orthorhombic NaTaO3 (Pnma): theory against experiment

Formation energy: calculated: PBE0 -2.756 eV/atom; MACE-MPA-0+D3(BJ) (machine-learned potential) -2.865 eV/atom; MACE-MPA-0 (machine-learned potential) -2.814 eV/atom; DFT-HSE06 -2.736 eV/atom; DFT-r2SCAN -2.898 eV/atom; DFT-PBEsol -2.728 eV/atom; SevenNet-0 (machine-learned potential) -2.687 eV/atom; DFT-PBE -2.666 eV/atom | measured: -1378 kJ/mol, or -2.856 eV/atom (formation enthalpy, orthorhombic perovskite, powder, 298 K, oxide melt solution calorimetry with thermochemical cycle)
Density: calculated: DFT-r2SCAN 7.15 g/cm³; DFT-HSE06 7.12 g/cm³; PBE0 7.12 g/cm³; DFT-PBEsol 7.1 g/cm³; DFT-PBE 6.897 g/cm³ | measured: 7.119 g/cm³ (perovskite type, X-ray cell volume)